First-principles data

LDA gives orthorhombic NbTaN2 (Pmm2) (at 5 GPa) a longest distance from N to its first shell of neighbours of 2.211 Å and a change in volume of -1.325 %. PBE+D3(BJ) gives hexagonal MoWSe4 (P-6m2) (+1% biaxial strain in the (0001) plane) a lowest optical phonon at the zone centre (negative if imaginary) of 27.64 cm⁻¹. r²SCAN gives MgLaLuGe2 (Cmmm) (remark: doubtful: it includes the strain energy of another functional's geometry) a formation energy of -0.8 eV/atom. PBE+D3 predicts that a sheet of Al2SeS (remark: doubtful) has an ionization potential of 6.0 eV. HSE06@PBE predicts that tetragonal NaK2Cl3 (I4/mmm) has a calculated band gap of 6.1 eV. As measured, unstrained LaScO3 (Pnma) has a volume of 13.31 Å³/atom (diffraction). PET-OMat-S (machine-learned potential) gives orthorhombic lanthanum scandate (Pnma) (+3% uniaxial strain along [001]) a volume of 14 Å³/atom. GGA-PBEsol gives cubic bismuth pyrostannate (+4.5% biaxial strain in the (001) plane) (remark: doubtful) a hole mass (harmonic mean over directions) of 0.930 m_e. GGA-PBEsol predicts that tetragonal Nb2SrBaO6 (P4/mmm) has a volume of 13 Å³/atom. GGA-PBEsol gives rhombohedral Ni4CaO8 (R-3m) a density of states within about 0.4 eV of the Fermi level of 0.517 states/eV per atom, a spin polarisation near the Fermi level of 43.66 % and a largest spin moment on one atom of 1.157 μB. In the lab, MnGeO3 (Pbca) shows a volume of 12.07 Å³/atom (diffraction). GGA-PBEsol predicts that manganese metagermanate ilmenite has a volume of 10 Å³/atom. GGA-PBEsol gives trigonal Ga3N2Sb (P3m1) a formation energy of -0.3 eV/atom. rev-vdW-DF2 predicts that tetragonal Cd2TeS (P4/mmm) has a bulk modulus of 59 GPa. GGA-PBEsol predicts that M'-type yttrium tantalate (-0.75% biaxial strain in the (001) plane) has a hole mass (harmonic mean over directions) of 1.820 m_e, an energy relative to the unstrained cell of 1.391 meV/atom and a mean in-plane stress, positive in tension of -2.145 GPa. GGA-PBE predicts that Na2BeSiO4 (Pc) (remark: doubtful: it includes the strain energy of another functional's geometry) has a formation energy of -2.4 eV/atom. r²SCAN+D3(BJ) predicts that AsScSe2Te (R3m) has a formation energy of -0.8 eV/atom. MACE-MPA-0 (machine-learned potential) predicts that rhombohedral SmLa (R-3m) has a formation energy of 0.0 eV/atom. GGA-PBE predicts that hexagonal Ag3Co (P-6m2) (+2% biaxial strain in the (0001) plane) has a lattice constant a of 2.881 Å, a lattice constant c of 9.218 Å, a density of 9.585 g/cm³, a mean distance to the nearest neighbour of 2.771 Å, a shortest distance from Ag to its first shell of neighbours of 2.735 Å and a longest distance from Ag to its first shell of neighbours of 2.952 Å. PBE+U predicts that orthorhombic VHgNaO4 (Cmcm) has a formation energy of -1.8 eV/atom. PET-MAD-S 1.6 (machine-learned potential) predicts that rhombohedral Mg5S3Se2 (R3m) has a formation energy of -1.6 eV/atom. AM05 predicts that monoclinic Bi4PO4I (C2/m) (remark: doubtful: it includes the strain energy of another functional's geometry) has a formation energy of -0.8 eV/atom. CHGNet 0.3.0+D3(BJ) (machine-learned potential) predicts that monoclinic Nb2Ta2Li3NaO12 (Cm) (+3% biaxial strain in the (001) plane) has a volume of 15 Å³/atom. r²SCAN+rVV10 gives a 2D form of TiHf2Se6 an ionization potential of 5.7 eV. GGA-PBEsol predicts that L12 Pd3Mn has an elastic Debye temperature of 343.6 K. GGA-PBEsol predicts that cubic Al3S4 (Fd-3m) (remark: without LO-TO splitting) has a highest zone-center phonon of 397 cm-1. SevenNet-0 (machine-learned potential) predicts that rhombohedral MoNbTaP3 (R3) has a shear modulus (Hill average) of 72.30 GPa, a Young's modulus (Hill average) of 192.1 GPa, an elastic constant C11 of 234.2 GPa, an elastic constant C12 of 117.7 GPa, an elastic constant C13 of 172.7 GPa and an elastic constant C33 of 374.8 GPa. GGA-PBEsol predicts that a 2D form of SnTiHf2S8 has a calculated band gap of 0.5 eV. PBE0 gives monoclinic barium dititanate (C2) (-3.6% biaxial strain in the (100) plane) a calculated smallest direct gap of 4.735 eV. SCAN gives tetragonal AlMnLa2O6 (P4/mmm) a magnetic moment of 0.4 μB/atom. MACE-MPA-0 (machine-learned potential) predicts that rhombohedral In3ScO6 (R3) (-0.8% biaxial strain in the (0001) plane) has an energy relative to the unstrained cell of 1.543 meV/atom and a mean in-plane stress, positive in tension of -2.396 GPa. r²SCAN+rVV10 gives Sn2Ge3Si3 (Cm) (-0.8% uniaxial strain along [001]) an energy relative to the unstrained cell of 0.386 meV/atom and a uniaxial stress, positive in tension of -0.720 GPa. GGA-PBE predicts that a 2D form of TiZrHfSe6 (-2.4% biaxial strain in its plane) has a density of states within about 0.2 eV of the Fermi level of 0.184 states/eV per atom, an energy relative to the unstrained cell of 12.25 meV/atom and a mean in-plane stress, positive in tension of -1.922 N/m. GGA-PBE gives InAlN2 (P3m1) (+1% biaxial strain in the (0001) plane) a lowest optical phonon at the zone centre (negative if imaginary) of 146.5 cm⁻¹.